First-principles data

At the PBEsol level, Cu1 Ti1 (space group Pnma) shows a calculated energy band gap of 0.00 eV.
According to Tersoff (force field), carborundum (space group P3m1) (uniaxially strained by -2% along [11̄00]) has an elastic strain energy of 5.824 meV atom⁻¹ and a uniaxial tensile stress (negative in compression) of -8.815 GPa.
According to PBEsol, Au1 Ge1 Lu1 (space group P6₃mc) has a direction-averaged Drude plasma frequency of 1.711 eV, a bare in-plane plasma frequency ωp,ab of 1.886 eV, a Drude plasma frequency for light polarized along c of 1.292 eV, a direction-averaged resistivity scaling figure of merit (ρ0λ) of 79.83 10⁻¹⁶ Ω m², a resistivity–mean free path product in the basal plane of 67.86 10⁻¹⁶ Ω m² and an out-of-plane (c-axis) ρλ product of 123.3 10⁻¹⁶ Ω m².
At the PET-OMAD-S+D3(BJ) (machine-learned potential) level, Mg1 O4 Sr3 (space group Pm3̄m) shows a volume per atom of 15.0 A^3/atom.
According to PW91, CaCu5 (space group P6/mmm) has an average DOS within approximately ±0.2 eV of the Fermi level of 0.415 states/eV per atom.
At the PET-MAD-S 1.6 (machine-learned potential) level, Mo1 N2 V1 (space group Imm2) shows a compression modulus of 278 GPa.
According to PBE, B1 Ga1 P2 (space group P4̄m2) has a volume per atom of 16.2 A^3/atom.
At the PBE level, AuGa2 (space group Fm-3m) shows an average DOS within approximately ±0.2 eV of the Fermi level of 0.328 states/eV per atom and a ⟨vF⟩ of 11.15 10⁵ m/s.
According to PBEsol, rock-salt scandium monoantimonide has a length of lattice vector a of 5.804 Å, a density ρ of 5.663 g cm⁻³, an average nearest-neighbor distance of 2.902 Å, a shortest Sc–neighbor distance in the first coordination shell of 2.902 Å and a distance from Sc to its farthest first-shell neighbor of 2.902 Å. Experimentally, it has a = 5.852 Å (diffraction).
At the PET-OMAD-S (machine-learned potential) level, sinoite (disilicon dinitride oxide) (remark: without LO-TO splitting) shows a top zone-centre optical mode of 1056 cm-1.
According to PBEsol, Nb1 V3 (space group Fm3̄m) has a longitudinal acoustic velocity (polycrystalline average) of 5.620 km s⁻¹, an isotropic aggregate VS of 2.006 km s⁻¹ and a Debye characteristic temperature from elastic data of 280.7 K. Measurements on Nb0.25V0.75 (alloy, Im-3m) find a Debye temperature of 319 K (calorimetric).
According to r2SCAN, hexagonal La2O2S (space group P-3m1) (+0.8% biaxial strain in the (0001) plane) has a length of lattice vector a of 4.087 Å, a unit-cell edge length c of 6.907 Å, a density ρ of 5.682 g cm⁻³, an average nearest-neighbor distance of 2.529 Å, a shortest La–neighbor distance in the first coordination shell of 2.397 Å and a distance from La to its farthest first-shell neighbor of 2.443 Å. Measurements on unstrained La2O2S (Ce2O2S type, P-3m1) find a = 4.04, c = 6.89 Å. Measurements on unstrained La2O2S (hexagonal, P-3m1) find a density of 5.75 g/cm³.
According to HSE06@PBE, ferroelectric sodium nitrite ((010) biaxial strain, ε = +0.5%) has a calculated direct band gap of 4.539 eV. As measured, unstrained NaNO2 (Imm2) has an optical gap of 3.14 eV (single crystal, 298 K, approximate, optical absorption edge).
At the PBEsol level, Ca3 Ge1 N1 (space group Pm3̄m) shows a length of lattice vector a of 4.755 Å, a density ρ of 3.195 g cm⁻³ and an average nearest-neighbor distance of 2.575 Å. Experimentally, it has a = 4.757 Å (cubic antiperovskite).
According to LDA, antifluorite dipotassium telluride has an electron effective mass of 0.28 m₀.
At the PBEsol on HSE06 bands+SOC level, ZnSiN2 (space group R3m) shows a 300 K ab-plane hole mobility μh of 63.95 cm² V⁻¹ s⁻¹, a 300 K hole mobility along the crystallographic c axis of 10.16 cm² V⁻¹ s⁻¹, a mean in-plane hole mobility at 300 K (plane of strain) of 63.95 cm² V⁻¹ s⁻¹ and a hole mobility μ⊥ at 300 K (perpendicular to the strain plane) of 10.16 cm² V⁻¹ s⁻¹.
According to LDA, ordered In₀.₅Al₀.₅Sb (space group P4̄m2) has a calculated direct band gap of 0.606 eV.
According to PBEsol, wurtzite aluminium nitride (space group P6₃mc) (uniaxially strained by +1% along [112̄0]) has an electron effective mass of 0.30 m₀.
According to PBEsol, rock-salt BaO (space group Fm-3m) has an electron effective mass of 0.49 m₀. In experiments on BaO (phase not stated), the electron mass is 0.86 m_e (500 to 700 K, polaron, Hall mobility).
According to PBE, hexagonal close-packed zinc metal (+3.6% uniaxial deformation along [112̄0], cell otherwise fixed) has a calculated energy band gap of 0.00 eV. Experimentally, unstrained Zn (P63/mmc) has a band gap of 0 eV (a metal, no gap).
According to PBEsol, wolfram (space group Im3̄m) ((001) biaxial strain, ε = -3%) has a calculated energy band gap of 0.00 eV. Experiment gives unstrained W (Im-3m) a band gap of 0 eV (a metal, no gap).
At the PBEsol level, Ru1 Si1 W1 (space group F4̄3m) shows a heat of formation of -0.17 eV atom⁻¹.
At the LDA level, Ca1 Co2 Ge2 (space group I4/mmm) shows an average DOS within approximately ±0.2 eV of the Fermi level of 0.443 states/eV per atom.
According to HSE06, sphalerite-type cadmium(II) selenide (P = 1 GPa) has a calculated direct band gap of 1.281 eV. Experiment gives CdSe (zincblende, F-43m) at ambient pressure a band gap of 1.7 eV (300 K).